{"compound": "magnesium niobate", "space_group": "No. 14", "system": "V_{O}^0 (site 3 of 3), 36-atom cell", "method": "DD-PBE0+SOC", "calculated widest DOS gap near the Fermi level E_F [eV]": 3.790, "calculated occupied-unoccupied gap [eV]": 0.000, "experimental value": "undoped MgNb2O6 (Pbcn): optical gap = 4.2 eV (single crystal, 15 K, optical absorption edge)"}
{"compound": "Ca4Mg3H14", "space_group": "No. 189", "method": "DD-RSH-CAM", "calculated widest DOS gap near the Fermi level E_F [eV]": 4.962, "calculated occupied-unoccupied gap [eV]": 4.962}
{"compound": "Zn8S3Se5", "space_group": "R3m", "system": "neutral S vacancy (site 1 of 3), 48-atom cell", "method": "HSE06", "calculated widest DOS gap near the Fermi level E_F [eV]": 2.263, "calculated occupied-unoccupied gap [eV]": 2.263}
{"compound": "CsNa2YBr6", "space_group": "No. 146", "method": "mTASK", "calculated widest DOS gap near the Fermi level E_F [eV]": 6.452, "calculated occupied-unoccupied gap [eV]": 6.452}
{"compound": "rhombohedral Bi2Se3", "system": "Al substituting for Bi, 1 in 14", "method": "HSE06", "calculated widest DOS gap near the Fermi level E_F [eV]": 1.116, "calculated occupied-unoccupied gap [eV]": 1.116, "experimental value": "undoped Bi2Se3 (tetradymite type, R-3m): band gap = 0.28 eV"}
{"compound": "ordered Mg1.5Cd0.5SnO4", "space_group": "No. 12", "method": "r²SCAN+D3(BJ)", "calculated widest DOS gap near the Fermi level E_F [eV]": 1.981, "calculated occupied-unoccupied gap [eV]": 1.981}
{"compound": "Li2HfTeO6", "space_group": "No. 146", "method": "HSE06", "calculated widest DOS gap near the Fermi level E_F [eV]": 5.223, "calculated occupied-unoccupied gap [eV]": 5.223, "experimental value": "band gap = 3.98 eV (powder)"}
{"compound": "Mg6SiO8", "space_group": "No. 225", "system": "Sb_{Mg}, 1 in 12", "method": "HSE06", "remark": "doubtful: the run may have ended in a false, metastable or unconverged electronic or spin state", "calculated widest DOS gap near the Fermi level E_F [eV]": 2.425, "calculated occupied-unoccupied gap [eV]": 0.000, "net spin magnetic moment per cell [μ_B]": 0.000, "largest atomic spin magnetic moment [μ_B]": 0.000}
{"compound": "ordered Ga0.6Al0.4Sb", "space_group": "No. 5", "method": "PBEsol", "calculated widest DOS gap near the Fermi level E_F [eV]": 0.594, "calculated occupied-unoccupied gap [eV]": 0.594, "experimental value": "Ga0.6Al0.4Sb (alloy, F-43m): band gap = 1.16 eV (300 K, cast ingot, p-type 8.6e17 to 2.8e18 cm-3, optical)"}
{"compound": "In6P2AsSb3", "space_group": "No. 25", "method": "HSE06", "calculated widest DOS gap near the Fermi level E_F [eV]": 0.307, "calculated occupied-unoccupied gap [eV]": 0.307}
{"compound": "ordered ZnS0.5Te0.5", "space_group": "No. 8", "method": "SCAN+rVV10", "calculated widest DOS gap near the Fermi level E_F [eV]": 0.529, "calculated occupied-unoccupied gap [eV]": 0.529, "experimental value": "ZnS0.5Te0.5 (alloy): band gap = 2.36 eV"}
{"compound": "In3PAs2", "space_group": "No. 4", "system": "V_{As}^0 (site 2 of 2), 24-atom cell", "method": "HSE06", "calculated widest DOS gap near the Fermi level E_F [eV]": 0.426, "calculated occupied-unoccupied gap [eV]": 0.000, "experimental value": "undoped In3PAs2 (alloy, F-43m): band gap = 0.7 eV (0 K, transmission edge and photoluminescence)"}
{"compound": "tin disulfide", "space_group": "No. 166", "method": "HSE06+D3(BJ)", "calculated widest DOS gap near the Fermi level E_F [eV]": 1.865, "calculated occupied-unoccupied gap [eV]": 1.865, "experimental value": "SnS2 (CdI2 type, P-3m1): band gap = 2.21 eV (single crystal, 300 K, indirect, allowed transitions, optical absorption)"}
{"compound": "Ga2AlP3", "space_group": "No. 6", "system": "Sn_{Al} (site 1 of 2), 1 in 4", "method": "HSE06", "calculated widest DOS gap near the Fermi level E_F [eV]": 1.878, "calculated occupied-unoccupied gap [eV]": 0.000}
{"compound": "ordered Hg0.125Zn0.875S", "space_group": "No. 8", "method": "HSE06", "calculated widest DOS gap near the Fermi level E_F [eV]": 2.601, "calculated occupied-unoccupied gap [eV]": 2.601}
{"compound": "ordered AlP0.375As0.5Sb0.125", "space_group": "No. 6", "system": "V_{Sb}^0, 64-atom cell", "method": "LDA", "remark": "doubtful: the moment doesn't fit the electron count, so bands are partly filled on this k-mesh", "calculated widest DOS gap near the Fermi level E_F [eV]": 0.663, "calculated occupied-unoccupied gap [eV]": 0.000}